NiAs-type aluminum phosphide, (0001) in-plane biaxial strain of -0.5%
functional: r2SCAN meta-GGA
density of electronic states g(E) within roughly 0.2 eV on either side of the Fermi level: 0.124 states/eV per atom
elastic strain energy: 0.591 meV atom⁻¹
direction-averaged in-plane stress σip (positive for tension): -1.202 GPa

Li3Zn in Fm-3m
functional: SCAN
density of electronic states g(E) within roughly 0.2 eV on either side of the Fermi level: 0.438 states/eV per atom
Fermi-surface average of vF: 7.736 10⁵ m/s

ZrTiSe4 in I-4m2, (001) in-plane biaxial strain of +4.5%
functional: revPBE
remark: doubtful
density of electronic states g(E) within roughly 0.2 eV on either side of the Fermi level: 0.172 states/eV per atom

Au2Ag3Cu3 in P4mm
functional: GGA-PBEsol
remark: doubtful
density of electronic states g(E) within roughly 0.2 eV on either side of the Fermi level: 0.241 states/eV per atom

Ni2AuSb in Fm-3m
functional: revPBE
density of electronic states g(E) within roughly 0.2 eV on either side of the Fermi level: 0.642 states/eV per atom
Fermi-surface average of vF: 4.879 10⁵ m/s

Hf2NbO6 in P-3m1
functional: GGA-PBEsol
density of electronic states g(E) within roughly 0.2 eV on either side of the Fermi level: 0.683 states/eV per atom

ZrSnSe4, two-dimensional (2D) nanosheet
functional: GGA-PBEsol
density of electronic states g(E) within roughly 0.2 eV on either side of the Fermi level: 0.200 states/eV per atom

PbSiSb2 in R3m, under 2 GPa
functional: SCAN
remark: doubtful: the k-mesh, or the interpolation on it, may be too coarse
density of electronic states g(E) within roughly 0.2 eV on either side of the Fermi level: 0.353 states/eV per atom

WN in P63mc
functional: WC
density of electronic states g(E) within roughly 0.2 eV on either side of the Fermi level: 0.700 states/eV per atom
Fermi-surface average of vF: 3.868 10⁵ m/s

Ga2BC2 in I4/mmm
functional: r2SCAN meta-GGA
density of electronic states g(E) within roughly 0.2 eV on either side of the Fermi level: 0.146 states/eV per atom

TiPt2NiSi4 in Pm
functional: BLYP
density of electronic states g(E) within roughly 0.2 eV on either side of the Fermi level: 0.553 states/eV per atom

PtAgCuAl in Pmmm, -1% uniaxial strain along [010]
functional: optB88-vdW
density of electronic states g(E) within roughly 0.2 eV on either side of the Fermi level: 0.375 states/eV per atom
Fermi-surface average of vF: 7.314 10⁵ m/s
elastic strain energy: 0.251 meV atom⁻¹
tension-positive uniaxial stress: -0.551 GPa

Pt3Se4Te2 in P-3m1
functional: PBE+D3(BJ)
remark: doubtful: the k-mesh, or the interpolation on it, may be too coarse
density of electronic states g(E) within roughly 0.2 eV on either side of the Fermi level: 0.308 states/eV per atom

MnP-type iron monophosphide in Pnma, (010) in-plane biaxial strain of +3%
functional: r2SCAN meta-GGA
remark: doubtful
density of electronic states g(E) within roughly 0.2 eV on either side of the Fermi level: 0.054 states/eV per atom

NaCl-type tin antimonide, uniaxial [001] strain of -0.5%
functional: SCAN
density of electronic states g(E) within roughly 0.2 eV on either side of the Fermi level: 0.434 states/eV per atom
Fermi-surface average of vF: 14.18 10⁵ m/s
elastic strain energy: 0.340 meV atom⁻¹
tension-positive uniaxial stress: -0.732 GPa

MnCoNi6 in Pmm2
functional: AM05
density of electronic states g(E) within roughly 0.2 eV on either side of the Fermi level: 1.231 states/eV per atom
spin polarisation near the Fermi level: -59.39 %
maximum local spin moment: 3.161 μB

Mo2Ru in Fm-3m, under 3 GPa
functional: GGA-PBEsol
density of electronic states g(E) within roughly 0.2 eV on either side of the Fermi level: 1.034 states/eV per atom
Fermi-surface average of vF: 4.632 10⁵ m/s

CuTlF4 in R-3m
functional: GGA-PBEsol
density of electronic states g(E) within roughly 0.2 eV on either side of the Fermi level: 0.617 states/eV per atom
spin polarisation near the Fermi level: -79.21 %
maximum local spin moment: 0.353 μB

Ti3V2CN4 in R-3m, uniaxial [11-20] strain of -2.4%
functional: GGA-PBEsol
density of electronic states g(E) within roughly 0.2 eV on either side of the Fermi level: 0.467 states/eV per atom

Zr2VRu3Si3 in Amm2, (001) in-plane biaxial strain of +2%
functional: GGA-PBE
density of electronic states g(E) within roughly 0.2 eV on either side of the Fermi level: 0.640 states/eV per atom
spin polarisation near the Fermi level: 22.98 %
maximum local spin moment: 0.993 μB

ZrNbBSi in R3m, on the lattice of ZrNbCSi
functional: GGA-PBEsol
density of electronic states g(E) within roughly 0.2 eV on either side of the Fermi level: 0.366 states/eV per atom
Fermi-surface average of vF: 4.351 10⁵ m/s

Al3Te2S in I4/mmm, at 3 GPa
functional: GGA-PBEsol
density of electronic states g(E) within roughly 0.2 eV on either side of the Fermi level: 0.394 states/eV per atom

LaMn2Si2 in I4/mmm
functional: GGA-PBEsol
density of electronic states g(E) within roughly 0.2 eV on either side of the Fermi level: 0.625 states/eV per atom
spin polarisation near the Fermi level: -15.14 %
maximum local spin moment: 1.859 μB
experiment: ordered moment 2.4 μB (for Mn, roughly, the total moment in a canted structure, at 2 K, by neutron diffraction)

Au6GaSb in Pmm2
functional: PBE+D3(BJ)
density of electronic states g(E) within roughly 0.2 eV on either side of the Fermi level: 0.312 states/eV per atom

TaW4Ti3 in Cmmm
functional: PW91
density of electronic states g(E) within roughly 0.2 eV on either side of the Fermi level: 1.185 states/eV per atom

TaMoS4 in P-6m2
functional: PBE+D3(BJ)
density of electronic states g(E) within roughly 0.2 eV on either side of the Fermi level: 0.386 states/eV per atom

fluorite-type lutetium dihydride, (111) in-plane biaxial strain of +1%
functional: GGA-PBE
density of electronic states g(E) within roughly 0.2 eV on either side of the Fermi level: 0.194 states/eV per atom
Fermi-surface average of vF: 7.169 10⁵ m/s
elastic strain energy: 1.479 meV atom⁻¹
direction-averaged in-plane stress σip (positive for tension): 2.166 GPa

AuSn8Sb in C222, (001) in-plane biaxial strain of -1.6%
functional: SCAN
remark: doubtful: the k-mesh, or the interpolation on it, may be too coarse
density of electronic states g(E) within roughly 0.2 eV on either side of the Fermi level: 0.482 states/eV per atom

TaHf3Si3Ge in Pm
functional: GGA-PBEsol
remark: doubtful: the cells may differ in a second way, such as a distortion that only some of them made, so their differences needn't come from the stated change
density of electronic states g(E) within roughly 0.2 eV on either side of the Fermi level: 0.388 states/eV per atom

Ba2TiTaO6 in P4/mmm, (110) in-plane biaxial strain of -3%
functional: GGA-PBEsol
density of electronic states g(E) within roughly 0.2 eV on either side of the Fermi level: 0.208 states/eV per atom
direction-averaged in-plane stress σip (positive for tension): -13.27 GPa

Mg5Au in R32
functional: DFT-LDA
density of electronic states g(E) within roughly 0.2 eV on either side of the Fermi level: 0.304 states/eV per atom

HfZrN2 in P4/nmm
functional: TPSS
density of electronic states g(E) within roughly 0.2 eV on either side of the Fermi level: 0.310 states/eV per atom